Within HSE06, Al3P2As in C2/m (C2/m order) (remark: doubtful: it includes the strain energy of another functional's geometry) is found to have a formation energy of -0.33 eV per atom.
Within MACE-MPA-0 (machine-learned potential), AsS in C2/c, monoclinic (remark: doubtful: it includes the strain energy of another functional's geometry) is found to have a formation energy of -0.12 eV per atom. In the lab, it shows a formation enthalpy of -33.6 kJ/mol (at 298 K, by fluorine bomb calorimetry).
Mn2CoN in P-6m2 was studied in r2SCAN (remark: doubtful: the run may have ended in a false, metastable or unconverged electronic or spin state), where its formation energy equals -0.02 eV per atom.
Within r2SCAN, Ba2ZnSO6 in R-3m, rhombohedral is found to have a formation energy of -2.06 eV per atom.
SrAg2SiS3Se in P1 was studied in HSE06, where its formation energy equals -0.95 eV per atom.
HfGa2F8 in C2/m was studied in PBEsol, where its formation energy equals -2.95 eV per atom.
Within HSE06, Mg2NiPdO6 in R3, rhombohedral is found to have a formation energy of -1.46 eV per atom.
Within GAM, Cd2HgS3 in Imm2, orthorhombic is found to have a formation energy of -0.36 eV per atom.